[DFT (PBE)] B4PN3 in P-43m: orientationally averaged effective hole mass (harmonic average) = 0.424 m_e, Voigt–Reuss–Hill shear modulus = 261.2 GPa, E_Hill = 596.6 GPa, Γ-point frequency of the computational cell's topmost phonon branch = 1153 cm-1, enthalpy of mixing ΔH_mix from the F-43m end members BP and BN = 480.7 meV per atom, Poisson's ratio (Voigt–Reuss–Hill average) = 0.142
[DFT (LDA)] BeZnS2 in P-4m2, -3.6% uniaxial strain along [100]: orientationally averaged effective hole mass (harmonic average) = 0.425 m_e, ΔE vs. the undeformed cell = 9.248 meV per atom, uniaxial tensile stress (negative in compression) = -5.086 GPa
[WC] AlSb: orientationally averaged effective hole mass (harmonic average) = 0.171 m_e; vs measured: hole mass 0.4 m_e (mean value)
[TPSS] calcite-type MgCO3, -0.5% biaxial strain in the (0001) plane: orientationally averaged effective hole mass (harmonic average) = 3.108 m_e, ΔE vs. the undeformed cell = 0.516 meV per atom, average in-plane stress (σxx + σyy)/2 (tensile > 0) = -1.411 GPa
[DFT (PBEsol)] YGaN2 in P-4m2, +1.5% biaxial strain in the (110) plane, other dimensions held: orientationally averaged effective hole mass (harmonic average) = 1.432 m_e, ΔE vs. the undeformed cell = 5.553 meV per atom, average in-plane stress (σxx + σyy)/2 (tensile > 0) = 4.085 GPa
[LDA (VWN)] MgZnSSe in P3m1, at 1.5 GPa: orientationally averaged effective hole mass (harmonic average) = 0.495 m_e
[DFT (PBE)] InGaAlP3 in P3m1: orientationally averaged effective hole mass (harmonic average) = 0.248 m_e
[DFT (LDA)] Al2BP3 in I-4m2: orientationally averaged effective hole mass (harmonic average) = 0.328 m_e
[DFT (r2SCAN)] GaAl3As4 in P-43m: orientationally averaged effective hole mass (harmonic average) = 0.232 m_e
[PW91] CaPb3Te4 in Pm-3m: orientationally averaged effective hole mass (harmonic average) = 0.111 m_e
[DFT (r2SCAN)] Ca2MgWO6 in Fm-3m (remark: doubtful): orientationally averaged effective hole mass (harmonic average) = 1.287 m_e
[vdW-DF] AlB3N4 in P-43m: orientationally averaged effective hole mass (harmonic average) = 0.666 m_e
[r²SCAN+D4] rock-salt NaF in Fm-3m, -2% uniaxial strain along [110]: orientationally averaged effective hole mass (harmonic average) = 2.359 m_e, ΔE vs. the undeformed cell = 1.499 meV per atom, uniaxial tensile stress (negative in compression) = -1.806 GPa
[DFT (PBEsol)] 3R-CuAlO2 (remark: doubtful): orientationally averaged effective hole mass (harmonic average) = 2.012 m_e; vs measured: hole mass 0.6 m_e (delafossite 3R, single crystal, in the basal plane, 300 K, ARPES)
[DFT (PBE)] BaMg2Sb2 in P-3m1: orientationally averaged effective hole mass (harmonic average) = 0.233 m_e
[mBJ] Sc2GaN3 in I4/mmm, -4.5% uniaxial strain along [001]: orientationally averaged effective hole mass (harmonic average) = 0.444 m_e
[DFT (PBEsol)] MgZn2O3 in I-4m2: orientationally averaged effective hole mass (harmonic average) = 0.686 m_e, Voigt–Reuss–Hill shear modulus = 41.07 GPa, E_Hill = 112.0 GPa, C11 = 215.1 GPa, C12 = 76.82 GPa
[mBJ] zinc-blende SiGe: orientationally averaged effective hole mass (harmonic average) = 0.189 m_e
[DFT (LDA)] Li8PbO6 in R-3 (remark: doubtful): orientationally averaged effective hole mass (harmonic average) = 1.473 m_e
[DFT (r2SCAN)] LaPS4 in I-4: orientationally averaged effective hole mass (harmonic average) = 0.873 m_e
[DFT (PBEsol)] rock-salt CaSe in Fm-3m: orientationally averaged effective hole mass (harmonic average) = 0.378 m_e, Voigt–Reuss–Hill shear modulus = 35.04 GPa, E_Hill = 85.98 GPa, C11 = 119.6 GPa, C12 = 18.88 GPa
[DFT (r2SCAN)] B2NP in P-4m2, -1% biaxial strain in the (001) plane: orientationally averaged effective hole mass (harmonic average) = 0.299 m_e, ΔE vs. the undeformed cell = 3.093 meV per atom, average in-plane stress (σxx + σyy)/2 (tensile > 0) = -5.511 GPa
[WC] C in Fd-3m, +1.6% biaxial strain in the (001) plane, other dimensions held: orientationally averaged effective hole mass (harmonic average) = 0.340 m_e, ΔE vs. the undeformed cell = 10.36 meV per atom, average in-plane stress (σxx + σyy)/2 (tensile > 0) = 17.48 GPa; vs measured: C (diamond, Fd-3m): hole mass 1.1 m_e (single crystal, effective mass from Hall data, natural p-type, Hall measurements)
[DFT (PBEsol)] BeTe in F-43m: orientationally averaged effective hole mass (harmonic average) = 0.275 m_e, Voigt–Reuss–Hill shear modulus = 40.69 GPa, E_Hill = 99.64 GPa, C11 = 99.90 GPa, C12 = 40.50 GPa; vs measured: BeTe (F-43m): C11 89 GPa (film, Raman frequencies of folded acoustic phonons)